DFT results

| formula | space group | system | method | result | lab value |
|---|---|---|---|---|---|
| SnMgSrSe₄ | Fdd2, #43 | - | r²SCAN+D4 | formation energy -1.3 eV/atom | - |
| L12 Pt₃Sc | Pm3̄m, #221 | - | vdW-DF-cx | volume 16 Å³/atom | volume 15.45 Å³/atom (diffraction) |
| C40 TaSi₂ | - | - | BLYP | magnetic moment 0.0 μB/atom | - |
| CsYTe3O8 | R-3 | - | r²SCAN | cohesive energy 4.46 eV per atom | - |
| RbBa2P5O15 | Pc | - | vdW-DF3-opt2 | volume 15 Å³/atom | volume 14.94 Å³/atom (173 K, diffraction) |
| α-LiBO₂ | - | - | HSE06 | computed band gap 7.1 eV | optical gap 7.56 eV (vacuum-UV transmission cutoff) |
| Ti₃O₇H₂ | C2/m, #12 | on the r2SCAN+rVV10 structure | PBE0 | computed band gap 5.5 eV | Ti3O7H2 (layered trititanate, C2/m): band gap 3.65 eV (nanostructure, UV-vis diffuse reflectance) |
| 2H-MoSe₂ | P6₃/mmc, #194 | on the r2SCAN+rVV10 structure | PBE0 | computed least direct gap 2.45 eV | smallest direct gap 1.57 eV (300 K, A exciton transition energy, exciton binding not added) |
| hcp Tm | P6₃/mmc, #194 | - | LAK | lattice constant a 3.574 Å; lattice constant c 5.778 Å | a = 3.537, c = 5.562 Å (hcp, 293 K) |
| sodium beta-alumina (Al₁₁NaO₁₇) | - | - | revPBE+D3 | isotropic shear modulus 69.0 GPa; isotropic Young's modulus 180 GPa; isotropic Poisson's ratio 0.304; elastic constant C11 321 GPa; elastic constant C12 124 GPa; elastic constant C13 64.4 GPa | Young's modulus 210 GPa (beta alumina, ceramic, nominal composition), Poisson's ratio 0.25 (beta alumina, ceramic, nominal composition), C11 338 GPa (beta alumina, single crystal, inelastic neutron scattering), C12 136 GPa (beta alumina, single crystal, optical interferometry) |
| Mo2BC | Cmcm | - | rev-vdW-DF2 | formation energy -0.3 eV/atom | - |
| orthorhombic GaLiSe₂ | - | on the r2SCAN structure | G0W0 from r²SCAN, plus r²SCAN's shift by spin-orbit coupling | computed least direct gap 3.68 eV | band gap 3.57 eV |